DFT results

Calculations on Ru2NbVO8 in Immm with DFT-r2SCAN (remark: doubtful) yield a volume per atom of 10.7 Å³/atom.
Calculations on Al2GaP3 in P3m1 with GFN1-xTB (tight binding) yield a volume per atom of 21.8 Å³/atom.
Calculations on quartz (silicon dioxide) in P3221 with DFT (LDA) yield a volume per atom of 11.8 Å³/atom. Experiment gives SiO2 (P3221) a volume of 12.62 Å³/atom (diffraction).
With DFT-PBEsol, we obtain for orthorhombic cesium lead tribromide a volume per atom of 36.7 Å³/atom. Measurements on it find a volume of 39.83 Å³/atom (diffraction).
Calculations on Sc3InGa2N6 in Cm with PET-OMat-S (machine-learned potential) yield a volume per atom of 11.2 Å³/atom.
With DFT (LDA), we obtain for MgCa3OF6 in Pmn21 a volume per atom of 13.0 Å³/atom.
Calculations on Al2BaB2O7 in R32 with MACE-MPA-0 (machine-learned potential) yield a volume per atom of 15.3 Å³/atom.
With DFT-r2SCAN, we obtain for hafnium orthosilicate in Cmmm a volume per atom of 10.1 Å³/atom. Measurements on HfSiO4 (I41/amd) find a volume of 10.73 Å³/atom (diffraction).
With DFT-r2SCAN, we obtain for L12 Au3Pt a volume per atom of 16.9 Å³/atom.
Calculations on Ga2Al4PAs2Sb3 in Pm with PET-OMat-S (machine-learned potential) yield a volume per atom of 26.2 Å³/atom.
With PET-OMat-S (machine-learned potential), we obtain for B2 LuAu in Pm-3m a volume per atom of 21.9 Å³/atom. Experiment gives it a volume of 21.35 Å³/atom (diffraction).
With PET-OMAD-S+D3(BJ) (machine-learned potential), we obtain for BaNCSCl in P21/m a volume per atom of 21.6 Å³/atom. In experiments on it, the volume is 23.32 Å³/atom (diffraction).
With rSCAN, we obtain for fcc Ir in Fm-3m a volume per atom of 14.2 Å³/atom. As measured, Ir (Fm-3m) has a volume of 14.15 Å³/atom (diffraction).
With PET-OMat-S (machine-learned potential), we obtain for Ni2RuSi6 in I4/mmm a volume per atom of 13.9 Å³/atom.
With DFT-PBEsol, we obtain for hcp copper in P63/mmc a volume per atom of 11.2 Å³/atom. Experimentally, Cu (Fm-3m) has a volume of 11.81 Å³/atom (diffraction).
Calculations on ordered Si0.5Ge0.375Sn0.125 in Pm with GFN1-xTB (tight binding) yield a volume per atom of 23.9 Å³/atom.
With DFT (LDA), we obtain for In3ScO6 in R3 a volume per atom of 12.2 Å³/atom.
With PET-OMAD-S+D3(BJ) (machine-learned potential), we obtain for AgCs5Se3 in P-62m a volume per atom of 38.9 Å³/atom.
Calculations on silicon-XII with GFN1-xTB (tight binding) yield a volume per atom of 19.9 Å³/atom. Measurements on Si (Fd-3m) find a volume of 20.02 Å³/atom (diffraction).
Calculations on Hf2Te3S3 in Pm with PBE+D3(BJ) yield a volume per atom of 25.3 Å³/atom.
Calculations on AlGaInAs3 in Pm with DFT-PBEsol yield a volume per atom of 24.6 Å³/atom.
Calculations on vacancy-ordered double perovskite rubidium hexabromostannate in Fm-3m with DFT-PBE yield a volume per atom of 36.9 Å³/atom.
Calculations on ordered Ge0.125Si0.875 in R3 with GFN1-xTB (tight binding) yield a volume per atom of 20.5 Å³/atom.
Calculations on ordered Hg0.5Cd0.5Se0.5Te0.5 in R3m with DFT-PBE yield a volume per atom of 33.1 Å³/atom.